* GaIn3SeS3 (Pm), silicon replacing indium (Si_In) (next to 1 In and 3 S), 1 in 12: DFT-HSE06 calculated widest gap near the Fermi level 1.717 eV, calculated gap between filled and empty levels 0.000 eV
* Ga2PAs (P1), neutral missing arsenic atom (V_As) (site 1 of 4), 32-atom cell: TASK calculated widest gap near the Fermi level 0.741 eV, calculated gap between filled and empty levels 0.000 eV [observed: undoped Ga2PAs (alloy, F-43m): band gap = 2.0 eV (300 K)]
* chalcopyrite cadmium tin diphosphide, nickel replacing cadmium (Ni_Cd), 10% Ni: DFT-HSE06 (remark: doubtful) calculated widest gap near the Fermi level 0.477 eV [observed: undoped CdSnP2 (chalcopyrite, I-42d): band gap = 1.17 eV]
* RbICl (P-1), calcium replacing rubidium (Ca_Rb), 1 in 10: DFT-r2SCAN (remark: doubtful) calculated widest gap near the Fermi level 0.981 eV